With hybrid DFT (HSE06), we obtain for BaAu3Si (barium gold silicide) (Pm-3m, No. 221) (remark: doubtful: the k-mesh, or the interpolation on it, may be too coarse) a DOS near EF (about ±0.2 eV) of 0.328 states/eV per atom. Calculations on Sc2ZrS4 (scandium zirconium sulfide) (Cmmm, No. 65) with hybrid DFT (HSE06) yield a DOS near EF (about ±0.2 eV) of 0.338 states/eV per atom, a Voigt–Reuss–Hill shear modulus of 54.89 GPa, a VRH-averaged elastic modulus E of 134.2 GPa, a Poisson's ratio (Voigt–Reuss–Hill average) of 0.223, a speed of sound (longitudinal, polycrystalline) of 6.407 km/s and an aggregate shear-wave velocity VS of 3.827 km/s. Calculations on intermetallic Y3Zn2Ga (P4/mmm, No. 123) with r2SCAN+D3(BJ)-ATM yield a formation enthalpy of -0.51 eV/atom. With PET-OMat-S (machine-learned potential), we obtain for InNiF6 (indium nickel fluoride) (R-3, No. 148) (uniaxial [0001] strain of -1.5%) (remark: without LO-TO splitting) a highest phonon wavenumber at q = 0 (without LO–TO splitting) of 611 cm^-1. Calculations on Ba2ZrTiN4 (barium zirconium titanium nitride) (P4mm, No. 99) with DFT (LDA) yield an effective mass of electrons of 0.24 m0. Calculations on LaAlS2 (lanthanum aluminum sulfide) (P21/m, No. 11) with PET-MAD-S 1.6+D3(BJ) (machine-learned potential) yield an average volume per atom of 21.3 A^3/atom. Calculations on Cs2KAlCl6 (Fm-3m) with r2SCAN+D3(BJ) yield an ε(0) of 6.4. Calculations on Ba2BN2Cl (R-3m) with DFT (r2SCAN) yield an effective mass of electrons of 0.44 m0. Calculations on intermetallic RuAl (P2/m, No. 10) with hybrid DFT (HSE06) yield an average volume per atom of 13.1 A^3/atom. In the lab, RuAl (Pm-3m) shows a volume of 13.39 Å³/atom (diffraction). With DFT (r2SCAN), we obtain for intermetallic MoPt2Au (P4/mmm, No. 123) (in the MoPt2Cu lattice) a mean nearest-neighbour distance of 2.673 Å and a mean distance between the gold site and the 12 closest atoms of 2.766 Å. With AM05, we obtain for PtNi3O6 (R3) (+3% biaxial strain in the (0001) plane) a largest local magnetic moment (spin contribution) of 1.254 Bohr magnetons. Calculations on Ba3Sr4O7 (barium strontium oxide) (Immm, No. 71) (uniaxial [001] strain of -3.6%) with SevenNet-0 (machine-learned potential) yield a strain-induced change in total energy of 7.862 meV atom⁻¹ and a uniaxial stress σ (positive in tension) of -3.607 GPa. With hybrid DFT (HSE06), we obtain for intermetallic Hf4Au4InGa3 (P-43m, No. 215) (at 3 GPa) an average volume per atom of 20.3 A^3/atom. Calculations on NbAs2 (niobium arsenide) (C2/m, No. 12) ((100)-plane biaxial strain: +3%, cell clamped out of plane) with PET-OMat-S (machine-learned potential) yield a strain-induced change in total energy of 24.82 meV atom⁻¹ and a mean in-plane stress σ∥ (positive = tensile) of 6.676 GPa. With DFT-PBEsol, we obtain for pyrite-type MgO2 (remark: without LO-TO splitting) a highest phonon wavenumber at q = 0 (without LO–TO splitting) of 906 cm^-1. Calculations on intermetallic LaCo4Al3 (R-3m, No. 166) (in the LaPt4Al3 lattice) with DFT (r2SCAN) yield a DOS near EF (about ±0.2 eV) of 1.092 states/eV per atom. With r2SCAN+D3(BJ), we obtain for CsRb2MgBr5 (cesium rubidium magnesium bromide) (Immm, No. 71) (-1.5% biaxial strain parallel to (100)) a strain-induced change in total energy of 2.185 meV atom⁻¹ and a mean in-plane stress σ∥ (positive = tensile) of -0.666 GPa. Calculations on LiVF6 (lithium vanadium fluoride) (C2/m, No. 12) (uniaxial [001] strain of -1.2%) with DFT (r2SCAN) (remark: without LO-TO splitting) yield a highest phonon wavenumber at q = 0 (without LO–TO splitting) of 689 cm^-1. Calculations on Sr3GeO (Imma, No. 74) with DFT (r2SCAN) yield an effective mass of electrons of 0.14 m0. With N12, we obtain for CdHgSeTe (Pm, No. 6) (+1.6% uniaxial deformation along [001], cell otherwise fixed) a strain-induced change in total energy of 1.295 meV atom⁻¹ and a uniaxial stress σ (positive in tension) of 1.015 GPa. Calculations on Ti3MoN2 (titanium molybdenum nitride) (Imma, No. 74) with DFT-PBEsol yield an average volume per atom of 12.0 A^3/atom. Calculations on OsSi4As4 (P1, No. 1) with PBE0+SOC yield a computed lowest direct band-gap energy E_dir of 2.860 eV. Calculations on Ba2CaO3 (barium calcium oxide) (C2/c, No. 15) with MACE-MPA-0 (machine-learned potential) yield an average volume per atom of 21.3 A^3/atom. Calculations on intermetallic Au4PdIn (C2/m, No. 12) with PET-OMat-S (machine-learned potential) yield a Voigt–Reuss–Hill shear modulus of 17.73 GPa, a VRH-averaged elastic modulus E of 50.76 GPa, a Poisson's ratio (Voigt–Reuss–Hill average) of 0.431, a speed of sound (longitudinal, polycrystalline) of 3.085 km/s, an aggregate shear-wave velocity VS of 1.071 km/s and a Debye temperature from elastic constants of 138.1 K.